AlAsBaO₈P (space group P3m1, #156), +5.4% shear strain between [1-100] and [0001]
functional: HSE06
calculated band gap: 0.00 eV

BiRbS₂ (space group R3̄m, #166)
functional: WC
calculated band gap: 1.27 eV
expt.: band gap = 1.36 eV (300 K, thermal gap)